Calculations on Co₆TaSi₄ (P6̄m2) with PET-OMat-S (machine-learned potential) yield an atomic volume of 11.7 A^3/atom.

Calculations on PbZnS2 (P3m1) with PET-MAD-S 1.6 (machine-learned potential) yield an atomic volume of 26.3 A^3/atom.

With MACE-MPA-0 (machine-learned potential), we obtain for Rb4In4As3P (P1) an atomic volume of 33.5 A^3/atom.

With r2SCAN+D3(BJ), we obtain for NbZr₂Ru₄Ge₂Si₂ (Immm) an atomic volume of 15.5 A^3/atom.

With PBEsol, we obtain for ordered ZnS₀.₅Se₀.₅ (Pmmn) an atomic volume of 17.1 A^3/atom.

With optB88-vdW, we obtain for La₃Ru₂Zn₄ (C2/m) an atomic volume of 22.7 A^3/atom.

Calculations on C4H12Br4CuN2 (C2/c) (at 12 GPa) with r2SCAN+D3(BJ) yield an atomic volume of 8.8 A^3/atom.

Calculations on YbPd3B2 (P6/mmm) with r2SCAN-L yield an atomic volume of 13.8 A^3/atom.

With r2SCAN, we obtain for Mo₃Co₄Ni₅ (P4/mmm) (-1.5% strain applied along the [110] axis) an atomic volume of 11.4 A^3/atom.

With MACE-MPA-0 (machine-learned potential), we obtain for Ca₂Ni₆SnC (R3̄m) an atomic volume of 15.3 A^3/atom.

With rVV10, we obtain for C₂₆H₁₆O₂ (P2₁/c) (biaxial ε_∥ = +2%, (010) plane) an atomic volume of 9.8 A^3/atom. When unstrained C26H16O2 (P21/c) is measured, the volume is 10.26 Å³/atom (296 K, diffraction).

Calculations on Co₃Ga₂Al (P4/mmm) with r2SCAN yield an atomic volume of 11.4 A^3/atom.

Calculations on Ta₃VIr₂ (Fmm2) with r2SCAN yield an atomic volume of 16.7 A^3/atom.

Calculations on PrAgAl3 (I4mm) (+0.75% biaxial strain in the (100) plane) with r2SCAN yield an atomic volume of 20.9 A^3/atom.

With BLYP, we obtain for YCoIn₅ (P4/mmm) (+0.8% strain applied along the [001] axis) an atomic volume of 24.5 A^3/atom.

With SevenNet-0+D3(BJ) (machine-learned potential), we obtain for VPO₅ (P4/nmm) an atomic volume of 11.7 A^3/atom. As measured, VPO5 (Pnma) has a volume of 11.87 Å³/atom (diffraction).